ordered Zr1.5Ti0.5NbGe2 (No. 38) / PBEsol / computed bandgap energy 0.00 eV
PbClI (C2/m) / LDA (VWN) / computed bandgap energy 2.32 eV
MgPdNiIn intermetallic (No. 216) / r2SCAN / ρ_calc 8.110 g/cm3 / mean distance to the closest neighbouring atom 2.725 angstrom / a-axis length 6.293 angstrom / mean distance d_avg of the 8 nearest atoms from the Pd site 2.725 angstrom
silver gold gallium selenide (AgAuGa2Se8) (No. 2) / r2SCAN / volume 22.5 Å^3/atom
ScSb5Te9 (No. 156) / r2SCAN+D3(BJ) / ρ_calc 6.183 g/cm3 / mean distance to the closest neighbouring atom 2.994 angstrom / a-axis length 4.254 angstrom / c lattice constant 30.88 angstrom / mean distance d_avg of the 6 nearest atoms from the Sc site 2.955 angstrom
InGa4PAs4 (R3m), at 4 GPa / GW (G0W0 from r2SCAN) / computed bandgap energy 1.31 eV
GdCu2 intermetallic (No. 74), -1.5% equibiaxial strain in (001) / PBEsol / volume 17.2 Å^3/atom
ZnMnLa2As2S2 (No. 115), -0.5% equibiaxial strain in (100) / MVS / largest local magnetic moment (spin contribution) 4.127 Bohr magnetons
manganese phosphide (Mn3P) (No. 182) / rMS-RPBEl (remark: not the ground state) / volume 13.3 Å^3/atom; vs experiment: Mn3P (I-4): volume 12.13 Å³/atom (diffraction)
Fe3Pt2Pd3 intermetallic (No. 115), +3% equibiaxial strain in (001) / PBEsol / D(E) averaged from about 0.2 eV below to about 0.2 eV above EF 0.943 states/eV per atom / spin polarization near the Fermi level -43.58 % / largest local magnetic moment (spin contribution) 3.016 Bohr magnetons / E_strained − E_unstrained 16.50 meV atom⁻¹ / ⟨σ∥⟩ (tension positive) 5.783 GPa
calcium gold copper arsenide (Ca2AuCu4As3) (No. 115), +2.4% equibiaxial strain in (001) / v2-sregTM / D(E) averaged from about 0.2 eV below to about 0.2 eV above EF 0.325 states/eV per atom
BiSc2SbS6 (No. 8), using the Sc2BiSbSe6 cell parameters / HSE06+D3(BJ) / average electron effective mass 0.54 m_0
calcium zinc germanide (CaZnGe) (No. 194) / HSE06 / volume 22.0 Å^3/atom
YbCo2Ga2 intermetallic (No. 139), biaxially strained by -3% in the (001) plane, cell otherwise fixed / HSE06 / computed bandgap energy 0.00 eV
FeIr4Zn2Sn intermetallic (No. 123) / PBEsol+DMFT / largest persistent d-electron local moment in the paramagnet 2.907 Bohr magnetons / largest instantaneous d-shell moment m_inst 3.052 Bohr magnetons
potassium silver oxide (KAgO2) (No. 47), -2% equibiaxial strain in (001) / r2SCAN / volume 15.2 Å^3/atom
CoRhCl6 (R-3), at 12 GPa / PBEsol+DMFT / largest persistent d-electron local moment in the paramagnet 0.029 Bohr magnetons / largest instantaneous d-shell moment m_inst 1.207 Bohr magnetons
TaW4Mo5 intermetallic (No. 123) / MACE-MPA-0 (machine-learned potential) / elastic stiffness constant C44 108.9 GPa / ν_VRH 0.326 / polycrystalline longitudinal sound velocity 5.937 km s⁻¹ / polycrystalline shear wave velocity 3.019 km s⁻¹ / elastic Debye temperature θD 399.3 K
A15 V3Ge, shear strain of +3.6% between the [110] and [001] directions / r2SCAN+D3(BJ)-ATM / D(E) averaged from about 0.2 eV below to about 0.2 eV above EF 1.352 states/eV per atom / E_strained − E_unstrained 2.385 meV atom⁻¹ / τ 1.958 GPa
Ga6Sr4O12S (No. 217) / HSE06 / computed minimum direct band gap 3.840 eV / optical transition energy (median) 10.32 eV
C6N6O3 (No. 4), biaxially strained by +2.25% in the (001) plane, cell otherwise fixed / PBEsol+D3 (remark: doubtful) / hole conductivity effective mass (directional harmonic mean) 6.401 m_0
D022 Al3Ti (No. 139) / PBEsol / elastic stiffness constant C13 48.52 GPa / elastic stiffness constant C33 226.9 GPa / elastic stiffness constant C44 97.80 GPa / ν_VRH 0.177 / polycrystalline longitudinal sound velocity 8.255 km s⁻¹ / polycrystalline shear wave velocity 5.173 km s⁻¹; vs experiment: C13 45.5 GPa (tetragonal, single crystal), C33 217.5 GPa (tetragonal, single crystal), C44 92 GPa (tetragonal, single crystal), Poisson's ratio 0.16 (single crystal)
FeBaSbO6 (No. 149), treated as non-magnetic / SCAN (remark: doubtful: it includes the strain energy of another functional's geometry) / relative energy vs. the run started from ferromagnetic order 1759 meV per Fe atom
SnZrSe2Te2 (Cm) / HSE06+D3(BJ) / D(E) averaged from about 0.2 eV below to about 0.2 eV above EF 0.159 states/eV per atom